Calculated properties

formula & symmetry & system & theory & result & experiment \\
\hline
Cu2FeAlO4 & Pmn21, orthorhombic & - & r²SCAN+U & theoretical direct band gap 1.03 eV & - \\
Tl8Cd3Zn9Te16 & P2, monoclinic & - & DFT-HSE06 & theoretical direct band gap 1.93 eV & - \\
Ge2ON2 & Imm2 & - & DFT-HSE06 & theoretical direct band gap 4.54 eV; ρ 4.52 g cm⁻³; E_hull (compound itself excluded from the hull) 28 meV/atom & - \\
α-tellurium dioxide & P41212, tetragonal & - & DFT-HSE06 & theoretical direct band gap 4.21 eV; ρ 5.75 g cm⁻³; E_hull (compound itself excluded from the hull) 17 meV/atom & smallest direct gap 3.79 eV (alpha-TeO2 (paratellurite), powder, diffuse reflectance spectroscopy), density 6 g/cm³ (α (paratellurite), single crystal) \\
CdMn5Al4As4Se6 & R3m, rhombohedral & - & DFT-HSE06 & theoretical direct band gap 1.06 eV & - \\
SiO(SO3) & I-4, tetragonal & - & r²SCAN+rVV10 & theoretical direct band gap 5.41 eV & - \\
SnO2 & Pnma & no spin & PBE0 & theoretical direct band gap 4.09 eV; ρ 6.31 g cm⁻³ & SnO2 (cassiterite, P42/mnm): density 6.99 g/cm³ (pure material); SnO2 (tetragonal, P42/mnm): band gap 3.6 eV \\
CsNiO2 & Pbca, orthorhombic & - & r²SCAN+U & theoretical direct band gap 1.71 eV & - \\
Ca2(O2)F2 & P-1 & - & DFT-HSE06 & theoretical direct band gap 5.80 eV & - \\
scandium oxyfluoride & R-3m, rhombohedral & - & DFT-HSE06 & theoretical direct band gap 6.31 eV & - \\
Be2GeCN4 & I-4, tetragonal & - & DFT-HSE06 & theoretical direct band gap 4.71 eV; theoretical E_gap with SO coupling 4.70 eV & - \\
CaCdSeS & R3m, rhombohedral & - & HSE06+D3 & theoretical direct band gap 3.28 eV; ρ 4.97 g cm⁻³; E_hull (compound itself excluded from the hull) 75 meV/atom & - \\
KBiTi2O6 & P4mm & - & DFT-HSE06 & theoretical direct band gap 4.10 eV & K0.5Bi0.5TiO3 (alloy, P4mm): optical gap 3.01 eV (ceramic, direct-gap Tauc plot, UV-visible Tauc plot) \\
K2InGaSn4 & P21, monoclinic & - & DFT-HSE06 & theoretical direct band gap 0.98 eV & - \\
Ga6As4O15 & P-1, triclinic & - & DFT-HSE06 & theoretical direct band gap 5.04 eV & - \\
K10Zn4Ge4Se3S14 & R3m & - & DFT-HSE06 & theoretical direct band gap 2.95 eV; ρ 2.76 g cm⁻³; E_hull (compound itself excluded from the hull) 2 meV/atom & - \\
GeSb2Te & P63mc, hexagonal & - & DFT-HSE06 & theoretical direct band gap 0.76 eV & - \\
zinc hydroxide & P212121, orthorhombic & - & DFT-HSE06 & theoretical direct band gap 4.91 eV & - \\
Hg2Ni3TeO8 & P4332 & - & r²SCAN+U & theoretical direct band gap 0.71 eV & - \\
ordered In0.25Ga0.75N & Pmn21, orthorhombic & - & DFT-HSE06 & theoretical direct band gap 2.35 eV; theoretical E_gap with SO coupling 2.35 eV & In0.25Ga0.75N (alloy, wurtzite, P63mc): band gap 2.71 eV (film, spectroscopic ellipsometry); In0.25Ga0.75N (alloy, P63mc): band gap 2.55 eV (film, 105 nm, 295 K, optical transmission) \\
ordered Mg0.5Cd0.5Sb2 & P21, monoclinic & - & DFT-HSE06 & theoretical direct band gap 1.50 eV & - \\
MgPd3O6 & Cmmm & - & DFT-HSE06 & theoretical direct band gap 1.34 eV & - \\
BeSiF6 & R-3 & - & DFT-HSE06 & theoretical direct band gap 11.11 eV & - \\
vanadium(V) oxide & P4/n, tetragonal & - & DFT-HSE06 & theoretical direct band gap 2.70 eV & V2O5 (Pmmn): smallest direct gap 2.3 eV (powder, diffuse reflectance) \\